DFT results

Q: What does r2SCAN give for the lanthanum aluminum carbide La$_{6}$Al$_{2}$C (Fm$\bar{3}$m)?
A: The volume is 29 Å³ per atom.

Task: estimate the r2SCAN + SOC result for the Lu-Co-Sn compound LuCoSn (Pnma).
Answer: orbital moments (spins along c, Lu) 0.007 μB

Task: estimate the r2SCAN with HSE06 band edges result for As vacancy in SrZn2(AsO4)2 (P21/c) (site 4e at 0.45 0.7 0.06).
Answer: transition level above valence band (+3/+2) 0.75 eV and transition level below conduction band (+3/+2) 4.33 eV

Task: estimate the r2SCAN + SOC result for the titanium iron aluminum germanide Ti$_{3}$FeAl$_{3}$Ge$_{2}$ (P$\bar{6}$2m).
Answer: magnetic anisotropy constant -0.058 MJ/m³ and magnetic anisotropy energy -0.050 meV per magnetic atom

Q: What does r2SCAN + SOC give for the Fe-Ru-Al compound FeRu$_{2}$Al$_{3}$ (P4/mmm)?
A: The orbital moments (spins along a, Fe) is 0.054 μB and the orbital moments (spins along a, Ru) is 0.010 μB.

Q: What does r2SCAN give for La2Rh3Au (R-3m)?
A: The field gradient Vzz (Au) is -32.1 ×10²¹ V/m², the field gradient's asymmetry (Au) is 0.00, the quadrupole coupling size (Au) is 425 MHz and the highest NQR line (Au) is 213 MHz.

Q: What does r2SCAN + SOC give for the Nb-Co-Au compound Nb$_{2}$Co$_{2}$Au (P4/mbm)?
A: The orbital moments (spins along c, Co) is 0.038 μB.

Q: What does r2SCAN give for the yttrium iridium silver carbide Y$_{2}$IrAgC (P4/mmm)?
A: The lowest plasmon is 7.95 eV.

Q: What does r2SCAN+rVV10 give for Pn-3m SiC2N4(100) on I4/mmm Ba2ZrO4(001)?
A: The work of separation is 0.87 J/m² and the interface dipole is 2.37 eV.

Task: estimate the r2SCAN result for the 193Ir Mössbauer spectrum of Cr5Ir (P4/mmm).
Answer: quadrupole splitting (Ir) -0.14 mm/s, field gradient Vzz (Ir) -0.90 ×10²¹ V/m² and field gradient's asymmetry (Ir) 0.00

Q: What does r2SCAN with HSE06 band edges give for N on O's site in pyrochlore La2Hf2O7 (Fd-3m) (site 8a at 0.12 0.12 0.12, in the growth that favours it most)?
A: The formation energy with Fermi level in mid gap is 1.10 eV.

Q: What does r2SCAN with HSE06 band edges give for a tungsten substitutional on niobium (W$_{Nb}$) in monoclinic yttrium orthoniobate?
A: The transition level above valence band (+1/0) is 4.09 eV, the transition level below conduction band (+1/0) is 1.15 eV, the transition level above valence band (0/-1) is 4.76 eV and the transition level below conduction band (0/-1) is 0.48 eV.

Q: What does r2SCAN+rVV10 shifted to the HSE06 gap give for C$_{36}$H$_{16}$N$_{4}$O$_{2}$ (P$\bar{1}$)?
A: The onset of direct absorption at 10 per μm is 1.34 eV.

Q: What does r2SCAN give for the magnesium rhodium iridium oxide Mg$_{2}$RhIrO$_{8}$ (Cmmm)?
A: The rms displacement along one axis at 0 K (Mg) is 0.050 Å, the rms displacement along one axis at 0 K (Rh) is 0.030 Å, the rms displacement along one axis at 0 K (Ir) is 0.025 Å and the rms displacement along one axis at 0 K (O) is 0.054 Å.

Q: What does r2SCAN+rVV10 give for La6ReCl10 (P1)?
A: The energy above hull is 19 meV/atom, the cohesive energy is 4.99 eV/atom, the density is 4.56 g/cm³ and the formation energy with spin-orbit coupling is -2.246 eV/atom.

Q: What does r2SCAN + SOC give for Na14Mn2O9 (P-3)?
A: The orbital moments (spins along c, Mn) is 0.002 μB and the orbital moments (spins along a, Mn) is 0.002 μB.

Task: estimate the r2SCAN + SOC result for the Nb-Fe-Ni compound NbFe$_{2}$Ni$_{9}$ (P4/mmm).
Answer: orbital moments (spins along c, Fe) 0.055 μB and orbital moments (spins along a, Fe) 0.054 μB

Task: estimate the r2SCAN result for the Mg-Pt-Ag compound Mg$_{4}$PtAg$_{2}$ (R$\bar{3}$m).
Answer: field gradient Vzz (Pt) -2.82 ×10²¹ V/m² and field gradient's asymmetry (Pt) 0.00

Q: What does r2SCAN give for the Zr-Rh-Ir compound ZrRhIr$_{2}$ (P4/mmm)?
A: The field gradient Vzz (Ir) is -6.77 ×10²¹ V/m², the field gradient's asymmetry (Ir) is 0.47, the quadrupole coupling size (Ir) is 134 MHz and the highest NQR line (Ir) is 69.2 MHz.

Q: What does r2SCAN + SOC give for the Sc-Fe-Pd compound ScFePd$_{6}$ (P4/mmm)?
A: The orbital moments (spins along c, Sc) is 0.003 μB, the orbital moments (spins along c, Fe) is 0.060 μB, the orbital moments (spins along a, Sc) is 0.000 μB and the orbital moments (spins along a, Fe) is 0.057 μB.

Experimentally, Sb on C (diamond) has a work of adhesion of 0.18 J/m² (liquid metal, contact angle).
Task: estimate the r2SCAN+rVV10 result for Sb (0001)/diamond-structured C (110) (remark: this method failed its lab check).
Answer: work of adhesion (at most twice the metal's surface energy) 0.48 J/m²

Q: What does r2SCAN + SOC give for the hafnium chromium germanide HfCrGe (Pnma)?
A: The magnetic anisotropy constant is 0.15 MJ/m³ and the magnetic anisotropy energy is 0.046 meV per magnetic atom.

Q: What does r2SCAN give for the Ir-Zn compound IrZn$_{4}$ (C2/c)?
A: The field gradient Vzz (Ir) is 9.26 ×10²¹ V/m², the field gradient's asymmetry (Ir) is 0.83, the quadrupole coupling size (Ir) is 183 MHz and the highest NQR line (Ir) is 101 MHz.

Task: estimate the r2SCAN with HSE06 band edges result for a vanadium substitutional on hafnium in SnHfSi$_{2}$O$_{7}$ (C2).
Answer: transition level above valence band (-2/-3) 3.40 eV and transition level below conduction band (-2/-3) 0.76 eV

Task: estimate the r2SCAN result for the lanthanum zinc arsenide LaZn$_{3}$As$_{3}$ (Pnma).
Answer: hole polaron mass 0.50 m_e

Task: estimate the r2SCAN result for an a-SiO$_{2}$/largely crystalline HfO$_{2}$ stack with a dipole layer of RbO_x (remark: a learned potential made the glass).
Answer: threshold shift -2.166 V

Q: What does r2SCAN give for Ba4CuAu (P21/c)?
A: The quadrupole coupling size (Au) is 61.0 MHz and the highest NQR line (Au) is 31.5 MHz.

Task: estimate the HSE06 + SOC result for electrons in LiLa2TaO6 (P21/c).
Answer: highest power factor over relaxation time (300 K) 8.0 ×10¹⁰ W/(m K² s), highest power factor over relaxation time (600 K) 14 ×10¹⁰ W/(m K² s) and highest power factor over relaxation time (900 K) 16 ×10¹⁰ W/(m K² s)

Q: What does r2SCAN with HSE06 band edges give for a vanadium self-interstitial in zircon-type yttrium vanadate (remark: further charges may be stable)?
A: The transition level above valence band (+5/+4) is 0.28 eV and the transition level above valence band (+4/+3) is 1.09 eV.

Task: estimate the HSE06 + SOC result for TiRhAs (F-43m).
Answer: undoped Seebeck coefficient with scattering by density of states (900 K) 603 μV/K

Measurements on GeTe (R3m) find a bulk modulus of 36.7 GPa (resonant ultrasound spectroscopy at room temperature).
Q: What does optB86b-vdW give for α-germanium(II) telluride (R3m)?
A: The bulk modulus is 37 GPa.

Q: What does r2SCAN+rVV10 and r2SCAN give for HgCd2SeS2 (Cmc21)?
A: The hole polaron mass is 1.2 m_e.